Q: What does HSE06 hybrid DFT give for hexagonal InGaO3 (space group No. 194) (under +2.25% shear between [1-100] and [0001])?
A: The calculated smallest direct gap is 3.517 eV, the energy relative to the unstrained cell is 1.871 meV/atom and the shear stress is 2.284 GPa.
In the lab, unstrained InGaO3 (β-Ga2O3 type, C2/m) shows a band gap of 3.3 eV (approximate).

Task: estimate the PET-OMat-S (machine-learned potential) result for monoclinic ordered TaRhAs0.75P0.25 (space group No. 6).
Answer: bulk modulus 204 GPa

Task: estimate the r2SCAN meta-GGA result for double perovskite Sr2AlTaO6.
Answer: median energy of the optical transitions 9.747 eV

Task: estimate the PET-OMAD-S (machine-learned potential) result for rhombohedral CdZn2S2Se (space group No. 160).
Answer: volume 22.0 Å³ per atom

Task: estimate the GGA-PBEsol result for orthorhombic Hf4CoNi3Si4 (space group No. 25).
Answer: lowest optical phonon at the zone centre (negative if imaginary) 21.44 cm⁻¹

Q: What does MACE-MPA-0 (machine-learned potential) give for cubic Sc3Sn (space group No. 221)?
A: The volume is 23.3 Å³ per atom.

Task: estimate the HSE06 hybrid DFT result for monoclinic Cs2BaCd2Te4 (space group No. 12).
Answer: lattice constant a 18.43 Å, lattice constant b 4.798 Å, lattice constant c 9.260 Å, density 4.921 g/cm³, mean distance to the nearest neighbour 3.138 Å and β of the conventional cell 110.2 °

Q: What does GGA-PBEsol give for tetragonal V2CoIrSi2 (space group No. 115) (with the lattice vectors of Nb2CoIrSi2) (remark: doubtful: the gap is so narrow that the bands may be inverted)?
A: The hole mass (harmonic mean over directions) is 0.559 m_e.

Task: estimate the r2SCAN meta-GGA result for monoclinic ordered Mg0.6Zn0.3Hg0.1S0.2Te0.8 (space group No. 8) ((100) in-plane biaxial strain of +1%).
Answer: calculated smallest direct gap 0.973 eV

Task: estimate the r²SCAN+D3(BJ) result for hexagonal Ne (space group No. 194) (under an applied pressure of 8 GPa).
Answer: calculated band gap 14.44 eV
Experimentally, Ne (Fm-3m) at ambient pressure has a band gap of 21.7 eV (exciton series limit in absorption and reflection).

Q: What does rev-vdW-DF2 give for monoclinic Ca3Bi3As2PS3 (space group No. 8)?
A: The calculated band gap is 1.04 eV.

Q: What does PET-OMat-S (machine-learned potential) give for L21 VFe2Al?
A: The lowest optical phonon at the zone centre (negative if imaginary) is 237.4 cm⁻¹.

Task: estimate the DFT-LDA result for trigonal Sn3As2Se6 (space group No. 147).
Answer: density of states within about 0.4 eV of the Fermi level 0.141 states/eV per atom

Task: estimate the HISS result for Ca2Y4Au4ZnAgIn6 (space group Imm2).
Answer: density of states within about 0.4 eV of the Fermi level 0.269 states/eV per atom

Q: What does r²SCAN+rVV10 give for rhombohedral NiGeO3 (space group No. 155)?
A: The net magnetic moment is 0.40 μB per atom.

Task: estimate the GGA-PBEsol result for orthorhombic Cs4TlAs3 (space group No. 25).
Answer: formation energy -0.36 eV per atom

Q: What does r2SCAN meta-GGA give for Rb2Si2Se5 (space group C2/c) (-1.2% biaxial strain in the (001) plane)?
A: The calculated smallest direct gap is 2.977 eV.

Q: What does AM05 give for monoclinic ordered Mo0.5W0.5RuNi2Si5 (space group No. 5)?
A: The density of states within about 0.4 eV of the Fermi level is 0.388 states/eV per atom.

Q: What does r2SCAN meta-GGA give for orthorhombic Sc6AsS4 (space group No. 63)?
A: The volume is 18.6 Å³ per atom.

Task: estimate the PBEsol+DMFT result for Fe2TeSeS2 (space group Pm) (at 12 GPa).
Answer: largest lasting moment of a d shell in the paramagnet 0.053 μB and largest instantaneous moment of a d shell 1.529 μB

Task: estimate the r2SCAN meta-GGA result for rhombohedral Ta2V3W (space group No. 166) ((11-20) in-plane biaxial strain of -1%).
Answer: lattice constant a 5.048 Å, lattice constant c 12.38 Å, density 12.61 g/cm³, mean distance to the nearest neighbour 2.665 Å, shortest distance from Ta to its first shell of neighbours 2.949 Å and longest distance from Ta to its first shell of neighbours 3.125 Å

Q: What does LDA (VWN) give for rhombohedral MgSnN2 (space group No. 166)?
A: The hole mass (harmonic mean over directions) is 0.978 m_e.

Task: estimate the HSE06+BSE result for triclinic H3Se2 (space group No. 1).
Answer: binding energy of the lowest direct exciton 1.885 eV and energy of the lowest bright exciton 3.223 eV

Task: estimate the GGA-PBEsol result for tetragonal SrCuSeF (space group No. 129) (with the lattice vectors of SrCuSF) (remark: without LO-TO splitting).
Answer: highest zone-center phonon frequency 340 cm⁻¹

Task: estimate the BEEF-vdW result for orthorhombic Ti2Te (space group No. 63).
Answer: calculated band gap 0.00 eV

Task: estimate the GGA-PBEsol result for orthorhombic VCu2 (space group No. 71).
Answer: lowest optical phonon at the zone centre (negative if imaginary) 131.2 cm⁻¹

Q: What does PET-OMAD-S (machine-learned potential) give for trigonal Be3Hg3SeTe5 (space group No. 156) (under uniaxial strain of +2% in the [0001] direction, other dimensions fixed)?
A: The energy relative to the unstrained cell is 3.767 meV/atom and the uniaxial stress, positive in tension is 2.170 GPa.

Q: What does HSE06 hybrid DFT give for tetragonal Fe3TlCd2 (space group No. 123)?
A: The density of states within about 0.2 eV of the Fermi level is 0.254 states/eV per atom, the spin polarisation near the Fermi level is -17.76 % and the largest spin moment on one atom is 3.259 μB.

Task: estimate the MACE-MPA-0 (machine-learned potential) result for tetragonal YInOTe2 (space group No. 129) (with the lattice vectors of YInOSe2).
Answer: shear modulus (Hill average) 26.90 GPa, Young's modulus (Hill average) 62.71 GPa, elastic constant C11 55.35 GPa, elastic constant C12 3.24 GPa, elastic constant C13 24.94 GPa and elastic constant C33 84.39 GPa

Q: What does GGA-PBEsol give for tetragonal URuGa5 (space group No. 123) (under +3.6% shear between [110] and [001]) (remark: not the ground state)?
A: The mean distance to the nearest neighbour is 2.611 Å, the shortest distance from U to its first shell of neighbours is 2.896 Å and the longest distance from U to its first shell of neighbours is 3.334 Å.

Q: What does MS0 give for trigonal Hf6C2B (space group No. 162) (P-31m configuration, 33% heteroatomic pairs)?
A: The density of states within about 0.4 eV of the Fermi level is 0.715 states/eV per atom.

Q: What does r²SCAN+rVV10 give for monoclinic ordered NaLiMg0.5Zn0.5Te2 (space group No. 8) (under uniaxial strain of +3.6% in the [010] direction, other dimensions fixed)?
A: The calculated band gap is 1.50 eV.